PW91 gives L10 NiFe (P4/mmm) (started as Cmmm) a net magnetization of 1.62 μB per atom. Experiment gives Fe0.5Ni0.5 (alloy, Fm-3m) a saturation moment per atom of 1.69 μB (experimental value quoted from Swartzendruber et al.).
PBEsol predicts that L12 Fe3Pd (Pm-3m) has a net magnetization of 2.12 μB per atom.
PBE+D3(BJ) predicts that WVS4 (P-6m2) (+3% shear strain between [0001] and [11-20]) has a net magnetization of 0.13 μB per atom.
r2SCAN gives V$_{6}$AgO$_{15}$ (Cm) a net magnetization of 0.04 μB per atom.
PBE predicts that HgMn$_{2}$SSe$_{2}$ (Imm2) has a net magnetization of 1.66 μB per atom.
PBEsol gives HFeSe$_{2}$ (Pnnm) (+2.4% biaxial strain in the (001) plane) a net magnetization of 0.22 μB per atom.
r2SCAN predicts that NaBa$_{2}$Fe$_{3}$O$_{6}$ (Fmmm) has a net magnetization of 0.00 μB per atom.
PBE+U predicts that ScCd$_{2}$VO$_{6}$ (Cmc2$_{1}$) has a net magnetization of 0.00 μB per atom.
TPSS gives HfMo$_{2}$IrO$_{8}$ (C2/m) a net magnetization of 0.25 μB per atom.
r²SCAN+rVV10 predicts that L10 FePd (spins ferromagnetic) has a net magnetization of 1.72 μB per atom. When Fe0.5Pd0.5 (alloy, Fm-3m) is measured, the saturation moment per atom is 1.604 μB.
HSE06 predicts that V4GeS8 (F-43m) has a net magnetization of 0.36 μB per atom.
LDA predicts that HfVSe$_{4}$ (P2/m) (on the lattice of HfTaSe4) has a net magnetization of 0.17 μB per atom.